First-principles data

| Formula | Space group | System | measured | Method | Remark | Result |
|---|---|---|---|---|---|---|
| BAlN2 | No. 29 | - | - | HSE06@PBE | - | theoretical band-gap energy 6.03 eV |
| NbSnO4 | No. 65 | - | - | LAK | - | N(E) within ~0.2 eV of E_F 0.225 states/eV per atom |
| RbPbRhF6 | F-43m | at 6 GPa | - | GLLB-SC | doubtful: the differences between the cells may be largely numerical noise or rounding | electron effective mass m* 1.55 m0 |
| KHgN3O6 | R3 | - | - | DFT (r2SCAN) | - | K_0 28 GPa |
| ordered Cd0.2Zn0.8Se0.3S0.1Te0.6 | No. 6 | - | - | hybrid DFT (HSE06) | - | theoretical minimum direct band gap 1.020 eV |
| Fe3Pd | No. 71 | - | Fe3Pd (Pm-3m): volume = 13.91 Å³/atom (diffraction) | MACE-MPA-0 (machine-learned potential) | - | cell volume per atom 13.0 Å^3/atom |
| CrPt6Al | P4/mmm | - | - | MACE-MPA-0 (machine-learned potential) | without LO-TO splitting | highest Γ-point phonon frequency 240 cm^-1 |
| Ge3As2Sb | C2/m | - | - | PET-OMat-S (machine-learned potential) | doubtful: it includes the strain energy of another functional's geometry | formation energy 0.03 eV/atom |
| Mn4NiIn5 | No. 123 | - | - | LAK | - | magnetic moment per atom 1.50 μB/atom |
| L12 titanium trialuminide | - | -2% [110] uniaxial strain | - | PET-MAD-S 1.6 (machine-learned potential) | - | cell volume per atom 15.3 Å^3/atom |
| Zr4Mn2Ir4NiPtAl4 | No. 121 | - | - | DFT (r2SCAN) | - | density ρ 10.91 g/cm³; mean nearest-neighbour (NN) spacing 2.682 Å; a-axis lattice constant 6.219 Å; c-axis length 12.63 Å; ⟨d_NN⟩ (Zr site, 14-fold coordination) 2.887 Å |
| HfSSe | No. 6 | - | - | r2SCAN+rVV10 | - | formation energy -1.72 eV/atom |
| In3Al2GaN5Sb | Cm | - | - | PET-OMat-S (machine-learned potential) | - | formation energy -0.25 eV/atom |
| Ag7Cu | No. 123 | - | - | EAM (force field) | - | lowest zone-centre optic mode frequency (negative when imaginary) 43.33 cm^-1 |
| Hg3S2Se | No. 186 | - | - | DFT-PBEsol | - | cell volume per atom 26.7 Å^3/atom |
| LiAlZr2O6 | No. 25 | - | - | SevenNet-l3i5 (machine-learned potential) | - | lowest zone-centre optic mode frequency (negative when imaginary) -280.9 cm^-1 |